DFT results

rhombohedral cadmium metasilicate in #155 | HSE06@PBE | calculated band gap 3.44 eV [experiment: CdSiO3 (P21/c): band gap = 5.1 eV (powder, 10 K, synchrotron UV-VUV luminescence excitation edge)]
WSSe, nanosheet | HSE06@PBE | calculated band gap 2.19 eV
HfSeTe, nanosheet, biaxially strained in plane by +2.4% | HSE06 | calculated band gap 0.56 eV
tetragonal yttrium monoaluminate in #140 | HSE06@PBE | calculated band gap 5.54 eV
tetragonal ZrMoO₅ in #107, external pressure of 8 GPa | HSE06@PBE | calculated band gap 2.82 eV
orthorhombic ordered W₁.₅Mo₁.₅BP in #38, -2% isotropic strain within the (001) plane | LDA | calculated band gap 0.00 eV
Al8Te2Se3S3 in Cm, -2.25% biaxial strain in the (100) plane | r2SCAN | calculated band gap 1.20 eV
SnSiO4 in Ima2 | HSE06@PBE | calculated band gap 4.16 eV
Pb2ZrTiO6 in P4/mmm | PBEsol | calculated band gap 1.63 eV
tetragonal PdCoNi in #107 | PBEsol | calculated band gap 0.00 eV
rhombohedral ordered Ga₀.₅Al₁.₅O₃ in #146 | HSE06@PBE | calculated band gap 6.32 eV [experiment: Ga0.5Al1.5O3 (alloy, R-3c): band gap = 7.88 eV (film, XPS energy-loss onset)]
hexagonal SnMoS₄ in #187, -2% isotropic strain within the (0001) plane | r2SCAN | calculated band gap 0.31 eV